HSE06 hybrid DFT gives ordered Rb0.5K0.5Sr0.75Ca0.25As (Fmm2, orthorhombic) a calculated direct gap Eg,dir of 1.673 eV.
DFT (PBEsol) predicts that Cd7Se3Te4 (R3m, rhombohedral) (lattice fixed to that of Hg7Se3Te4) (remark: doubtful: the gap is so narrow that the bands may be crossed or inverted) has a calculated direct gap Eg,dir of 0.113 eV.
HSE06 hybrid DFT gives RbCuS (I4/mmm, tetragonal) (relaxed from I-4m2) a calculated direct gap Eg,dir of 2.912 eV.
DD-r2SCANH+SOC gives CsLaO2 (P63/mmc, hexagonal) a calculated direct gap Eg,dir of 5.282 eV.
mBEEF gives scheelite-type hafnium silicate a calculated direct gap Eg,dir of 5.643 eV.
r2SCAN+D4 predicts that ordered In0.25Ga0.75As0.5Sb0.5 (Amm2, orthorhombic) (at 4 GPa) (remark: doubtful: the gap is so narrow that the bands may be crossed or inverted) has a calculated direct gap Eg,dir of 0.075 eV.
HSE06 hybrid DFT gives B4PAs2Sb (R3m) (-0.5% biaxial strain in the (11-20) plane) a calculated direct gap Eg,dir of 2.469 eV, a total energy per atom referenced to zero strain of 0.799 meV/atom and a direction-averaged in-plane stress σip (positive for tension) of -1.830 GPa.
In the lab, CdS0.8Te0.2 (alloy, wurtzite, P63mc) shows an optical gap of 2.0 eV (film, direct allowed transition, optical transmission). HSE06 hybrid DFT predicts that ordered CdS0.8Te0.2 (P3m1, trigonal) has a calculated direct gap Eg,dir of 0.656 eV.
HSEsol gives Al3NAs2 (I-4m2, tetragonal) (at 12 GPa) a calculated direct gap Eg,dir of 1.310 eV.
r2SCAN+D3(BJ) predicts that SbSeI (P3m1) has a calculated direct gap Eg,dir of 1.443 eV.
evGW@r2SCAN gives MgZn2PBr3 (Pm, monoclinic) a calculated direct gap Eg,dir of 4.000 eV.
DD-RSH-CAM gives Mg3BN3 (P4/mmm) (started as P4/mmm) a calculated direct gap Eg,dir of 2.103 eV.
DFT-LDA gives RbZnP (P4/nmm, tetragonal) a calculated direct gap Eg,dir of 0.184 eV.
DD-r2SCANH+SOC gives CsBaF3 (R3c, rhombohedral) a calculated direct gap Eg,dir of 10.60 eV.
r2SCAN meta-GGA gives BaZrAsPO8 (Cm, monoclinic) ((001) in-plane biaxial strain of -2.4%) a calculated direct gap Eg,dir of 4.860 eV.
HSE06 hybrid DFT predicts that Hg2Mg4SeTe5 (P3m1, trigonal) has a calculated direct gap Eg,dir of 0.698 eV.
When GaTe (P63/mmc) is measured, the smallest direct gap is 1.45 eV (film, optical transmission). TPSS predicts that GaTe (R-3m) has a calculated direct gap Eg,dir of 0.601 eV.
DD-RSH-CAM gives ordered Mg0.75Cd0.25O (Pmmm, orthorhombic) a calculated direct gap Eg,dir of 5.994 eV.
rSCAN gives NbRhGe (F-43m, cubic) (+0.5% [110] uniaxial strain) a calculated direct gap Eg,dir of 1.220 eV.
Measurements on TeO2 (alpha-TeO2 (paratellurite), P41212) at ambient pressure find a smallest direct gap of 3.79 eV (powder, diffuse reflectance spectroscopy). DD-r2SCANH gives tellurium dioxide (C2, monoclinic) (at 1.5 GPa) a calculated direct gap Eg,dir of 4.381 eV.
When CdCl2 (R-3m) is measured, the band gap is 6.4 eV (single crystal, near-normal-incidence reflectance). HSE06 hybrid DFT gives cadmium chloride (I-42d, tetragonal) a calculated direct gap Eg,dir of 4.344 eV.
TASK gives RbAgS (P4/nmm, tetragonal) a calculated direct gap Eg,dir of 2.294 eV.
optB88-vdW gives ordered AgGa0.5Al0.5O2 (Pnnm, orthorhombic) a calculated direct gap Eg,dir of 1.214 eV.
r2SCAN meta-GGA predicts that ordered In0.5Ga0.25Al0.25P (P3m1, trigonal) has a calculated direct gap Eg,dir of 1.194 eV.